DFT results

(100)-oriented AlAg surface (#12), 12.2 Å thick layer by r2SCAN meta-GGA => density of states within about 0.2 eV of the Fermi level 0.362 states/eV per atom
(10-10)-oriented Al<sub>3</sub>Ni<sub>2</sub>Pt surface (#164), 10.8 Å thick layer by DFT (PBEsol) => density of states within about 0.2 eV of the Fermi level 0.499 states/eV per atom
CaN<sub>6</sub> (#70) by B1WC => computed band gap 4.72 eV
6R-tantalum(IV) selenide (#160), chlorine atom occupying a selenium lattice site (Cl<sub>Se</sub>) (site 2 of 4), 1 out of 16 by HSE06+D3(BJ) => density of states within about 0.4 eV of the Fermi level 0.348 states/eV per atom
Sn<sub>2</sub>GeSi<sub>11</sub> (#8), neutral silicon vacancy (V<sub>Si</sub>) (site 11 of 11), 42-atom supercell, elemental reference states by DFT-LDA (remark: doubtful: it includes the strain energy of another functional's geometry) => defect formation energy 3.01 eV
Hg3Se2Te (P31m) by r2SCAN meta-GGA => lattice constant a 7.737 Å, lattice constant c 7.322 Å, density 7.763 g/cm³, mean distance to the nearest neighbour 2.709 Å, mean distance from Hg to its 4 nearest neighbours 2.740 Å
Sn<sub>2</sub>ZrSSe<sub>5</sub> (#8), neutral sulfur antisite on the tin site (S<sub>Sn</sub>) (next to 2 S and 4 Se), 27-atom supercell, elemental reference states by r2SCAN+D3(BJ) => defect formation energy 2.51 eV
lanthanum indium oxide (LaInO<sub>3</sub>) (#11), (010) surface plane, 8.2 Å thick layer by PET-OMat-S (machine-learned potential) => surface energy 0.76 J/m2
silver(I) tricyanomethanide (AgC<sub>4</sub>N<sub>3</sub>) (#46), lead atom occupying a silver lattice site (Pb<sub>Ag</sub>), 1 out of 4 by DFT-LDA => net spin moment of the cell 0.999 μB, largest spin moment on one atom 0.238 μB
Sc3Si (Pnma), (100) surface, 10.7 Å film by DFT (PBEsol) => surface energy 1.65 J/m2
(010)-oriented HfY<sub>2</sub>MgO<sub>6</sub> surface (#14), 11.3 Å thick layer by DFT (PBEsol) => electron affinity 2.52 eV
HfTiV2N4 (R3m), (11-20) surface, 4.5 Å film by r2SCAN meta-GGA => work function 3.40 eV
NbTiHf<sub>2</sub>N<sub>4</sub> (#119), neutral nitrogen vacancy (V<sub>N</sub>) (next to 3 Hf, 1 Nb and 2 Ti), supercell size: 32 atoms by r2SCAN meta-GGA => density of states within about 0.4 eV of the Fermi level 0.410 states/eV per atom
(010)-oriented ordered In<sub>0.5</sub>Ga<sub>0.5</sub>S surface (#11), 11.0 Å thick layer by HSE06 hybrid DFT => computed smallest direct gap 2.238 eV
Ta2Ti3C5 (R-3m), neutral Ti vacancy (site 2 of 2), 40-atom cell by DFT-LDA => density of states within about 0.4 eV of the Fermi level 0.274 states/eV per atom
(010)-oriented ULi<sub>2</sub>Te<sub>3</sub> surface (#12), 12.7 Å thick layer by r2SCAN meta-GGA => electron affinity 4.47 eV
Ga<sub>3</sub>ZnZr<sub>2</sub> (#166), neutral zinc antisite on the gallium site (Zn<sub>Ga</sub>), supercell size: 24 atoms by r2SCAN meta-GGA => density of states within about 0.4 eV of the Fermi level 0.479 states/eV per atom
Al<sub>2</sub>Ti<sub>8</sub>C<sub>3</sub>N<sub>3</sub> (#156) by MS-PBEl (remark: doubtful: it includes the strain energy of another functional's geometry) => energy of formation -1.14 eV/atom
silver thioaluminate (AgAlS<sub>2</sub>) (#156), lithium atom occupying a silver lattice site (Li<sub>Ag</sub>), 1 out of 9 by MS1 (remark: doubtful: it includes the strain energy of another functional's geometry) => substitution energy -2.27 eV
(100)-oriented BiMgCs surface (#129), 12.5 Å thick layer by TM (remark: doubtful: it includes the strain energy of another functional's geometry) => surface energy 0.41 J/m2
NiAs-type scandium monotelluride (#194), niobium atom occupying a scandium lattice site (Nb<sub>Sc</sub>), 1 out of 24 by PBEsol+DMFT => largest lasting moment of a d shell in the paramagnet 0.494 μB, largest instantaneous moment of a d shell 1.857 μB
PdNb2Se6 (C2/m) by PET-OMat-S (machine-learned potential) (remark: doubtful: it includes the strain energy of another functional's geometry) => energy of formation -0.70 eV/atom
(11-20)-oriented B<sub>4</sub>PAs<sub>2</sub>Sb surface (#160), 3.4 Å thick layer by HISS+SOC => ionization energy 6.23 eV
Ni<sub>5</sub>Ca (#191), neutral calcium vacancy (V<sub>Ca</sub>), supercell size: 36 atoms by HISS => density of states within about 0.4 eV of the Fermi level 0.230 states/eV per atom, spin polarisation near the Fermi level -17.88 %, net spin moment of the cell 21.7 μB, largest spin moment on one atom 0.904 μB
AlCrLa<sub>3</sub>S<sub>7</sub> (#173), neutral native lanthanum interstitial (La<sub>i</sub>), 24-atom supercell, elemental reference states by SCAN+rVV10 (remark: doubtful: it includes the strain energy of another functional's geometry) => defect formation energy 1.55 eV
Y<sub>8</sub>GeSe<sub>3</sub>S<sub>3</sub> (#166), neutral native sulfur interstitial (S<sub>i</sub>), supercell size: 30 atoms by DFT (PBEsol) => density of states within about 0.4 eV of the Fermi level 0.390 states/eV per atom
lithium zirconium oxide (Li<sub>2</sub>ZrO<sub>3</sub>) (#65), (100) surface plane, 4.2 Å thick layer by HSEsol => computed smallest direct gap 5.718 eV; vs experimental value: bulk Li2ZrO3 (C2/c): smallest direct gap 5.5 eV (powder, UV-vis diffuse reflectance)
MnAl6 (Cmcm), Bi substituting for Al (site 2 of 3), 1 in 24 by HISS => density of states within about 0.4 eV of the Fermi level 0.211 states/eV per atom
(11-20)-oriented Ni<sub>2</sub>PtCo<sub>4</sub> surface (#160), 6.4 Å thick layer by DFT-LDA (remark: doubtful) => spin polarisation near the Fermi level -71.09 %
alpha-RuP4 (P21/c), (010) surface, 4.7 Å film by DFT-LDA => computed band gap 0.24 eV; vs experimental value: bulk RuP4 (r, CdP4 type, P21/c): band gap 0.38 eV (powder, 300 to 500 K, thermal gap, twice the resistivity activation energy, resistivity vs temperature)
YAM (yttrium aluminium monoclinic) by DFT (PBEsol) => mean electronic relative permittivity 3.721, long-wavelength refractive index (mean over directions) 1.929; vs experimental value: Y4Al2O9 (phase not stated): refractive index 1.76 (sputtered film, visible range)
ordered Hf<sub>0.25</sub>Ti<sub>0.75</sub>O<sub>2</sub> (#71), sulfur atom occupying an oxygen lattice site (S<sub>O</sub>) (site 2 of 3), 1 out of 32 by r2SCAN meta-GGA => lattice constant a 6.069 Å, lattice constant b 6.527 Å, lattice constant c 6.888 Å, mean distance from the doped site to its 3 nearest neighbours 2.344 Å, change in volume per atom 3.934 %